Simulation summary

With r²SCAN, we obtain for niobium tin carbide MAX phase (P6$_{3}$/mmc, #194) a formation energy from the elements of -0.48 eV per atom.
With r2SCAN+rVV10 with independent particles and HSE06's gap, we obtain for PdSeO$_{4}$ (palladium(II) selenate) (C2/c, #15) an IPA optical dielectric constant of 3.97, an Abbe no. of 17.6, a difference in optical absorption threshold between polarizations of 0.06 eV and an abs. coeff. (589 nm) of 0.00 per μm.
With r²SCAN, we obtain for TiPd3Zn2H (P4/mmm) a ρ$_{calc}$ of 9.39 g/cm^3, a decomposition energy (negative if stable) of 65 meV/atom, a cohesion energy of 3.71 eV per atom and a density of states at the Fermi level of 0.42 per eV per atom.
Calculations on phenacite (beryllium orthosilicate) with r2SCAN+rVV10 yield a low-frequency dielectric constant of 5.9. In the lab, it shows a static permittivity of 6.21 (phenacite, single crystal, at 1 MHz, average over directions, two-terminal with edge corrections).
Calculations on PbLaO$_{2}$Cl (Cmcm, #63) with r²SCAN yield a ρ$_{calc}$ of 6.80 g/cm^3, a decomposition energy (negative if stable) of 43 meV/atom and a cohesion energy of 5.31 eV per atom.
Calculations on BiCdO2I (Cmcm) with HSE yield a computed bandgap of 2.45 eV. Measurements on BiCdO2I (alloy, I4/mmm) find a band gap of 2.52 eV (nanostructure, optical absorption edge).
Calculations on NiCuBe$_{3}$Zn (R3m, #160) with r²SCAN yield a phonon-limited resistivity at 300 K along the most conductive direction (r2SCAN) of 10.68 μΩ cm, a ρ$_{max}$/ρ$_{min}$ over crystal directions in r2SCAN of 1.19, a phonon contribution to the resistivity at 77 K (Ziman formula, r2SCAN meta-GGA) of 1.08 μΩ cm, a phonon-limited (1/ρ)(dρ/dT) at T = 300 K of 0.43 % per K, a Drude relaxation time at 300 K (r2SCAN) of 13.6 fs and an intraband plasma energy at the r2SCAN level of 5.64 eV.
Calculations on V2O5 (Cmcm) with r2SCAN+rVV10 yield a total magnetic moment per atom of 0.00 μB per atom.